Task: estimate the SevenNet-l3i5 (machine-learned potential) result for InGaAl2P4 (R3m) (remark: without LO-TO splitting).
Answer: highest Γ-point phonon frequency 417 cm-1

Task: estimate the PET-OMAD-S (machine-learned potential) result for ordered Ga<sub>0.5</sub>Al<sub>0.5</sub>P (#156) (at 8 gigapascals) (remark: without LO-TO splitting).
Answer: highest Γ-point phonon frequency 483 cm-1

Q: What does SevenNet-l3i5 (machine-learned potential) give for AlN (#225) (+1% [111] uniaxial strain) (remark: without LO-TO splitting)?
A: The highest Γ-point phonon frequency is 374 cm-1.
In experiments on AlN (F-43m), the highest zone-centre phonon is 646 cm⁻¹ (film, infrared spectroscopic ellipsometry).

Task: estimate the SevenNet-0 (machine-learned potential) result for TaSiC<sub>2</sub> (#186) (remark: without LO-TO splitting).
Answer: highest Γ-point phonon frequency 792 cm-1

Task: estimate the CHGNet 0.3.0 (machine-learned potential) result for a nanosheet of ordered GeS<sub>0.5</sub>Se<sub>0.5</sub> (remark: doubtful: it relaxed to a cell whose proportions differ from the given one's by over 8%; without LO-TO splitting).
Answer: highest Γ-point phonon frequency 235 cm-1

Q: What does optB88-vdW give for MoP (P-6m2) (+1.2% biaxial strain in the (0001) plane) (remark: without LO-TO splitting)?
A: The highest Γ-point phonon frequency is 387 cm-1.
In the lab, unstrained MoP (P-6m2) shows a highest zone-centre phonon of 409 cm⁻¹ (single crystal, Raman at room temperature).

Q: What does DFT (LDA) give for dhcp Al (remark: without LO-TO splitting)?
A: The highest Γ-point phonon frequency is 333 cm-1.

Task: estimate the PBE+D3(BJ) result for BiBaS<sub>2</sub>Br (#107) (remark: without LO-TO splitting).
Answer: highest Γ-point phonon frequency 258 cm-1

Task: estimate the DFT-PBEsol result for CSi<sub>3</sub> (#160) (remark: without LO-TO splitting).
Answer: highest Γ-point phonon frequency 706 cm-1

Q: What does DFT-PBEsol give for VLiO<sub>2</sub> (#166) (-1% [0001] uniaxial strain) (remark: without LO-TO splitting)?
A: The highest Γ-point phonon frequency is 615 cm-1.

Task: estimate the DFT-PBEsol result for wurtzite HgTe ((11-20) biaxial strain, ε<sub>∥</sub> = +1.5%, ε<sub>⊥</sub> = 0) (remark: without LO-TO splitting).
Answer: highest Γ-point phonon frequency 127 cm-1
Experiment gives HgTe (zinc blende, F-43m) a highest zone-centre phonon of 116 cm⁻¹ (film, 1.5 K, resonant Raman scattering).

Q: What does DFT-PBEsol give for MnNaCsH<sub>6</sub> (#216) (remark: without LO-TO splitting)?
A: The highest Γ-point phonon frequency is 1699 cm-1.

Task: estimate the DFT-PBE result for rock-salt AgCl (Fm-3m) (-1.5% biaxial strain in the (110) plane) (remark: without LO-TO splitting).
Answer: highest Γ-point phonon frequency 112 cm-1
As measured, unstrained AgCl (Fm-3m) has a highest zone-centre phonon of 105 cm⁻¹ (290 K, far-infrared reflection).

Task: estimate the DFT-PBEsol result for ordered W<sub>0.5</sub>Mo<sub>0.5</sub> (#67) (under biaxial strain of +0.8% in the (001) plane) (remark: without LO-TO splitting).
Answer: highest Γ-point phonon frequency 257 cm-1

Task: estimate the PET-OMat-S (machine-learned potential) result for CoSrSO<sub>2</sub> (#123) (remark: without LO-TO splitting).
Answer: highest Γ-point phonon frequency 326 cm-1

Q: What does PET-OMAD-S (machine-learned potential) give for SrRbBr<sub>2</sub>I (#123) (remark: without LO-TO splitting)?
A: The highest Γ-point phonon frequency is 179 cm-1.